{"compound": "D88 Si3Zr5", "method": "MACE-MPA-0 (machine-learned potential)", "cell volume per atom [Å³/atom]": 19.0, "experiment": "volume = 18.71 Å³/atom (diffraction)"}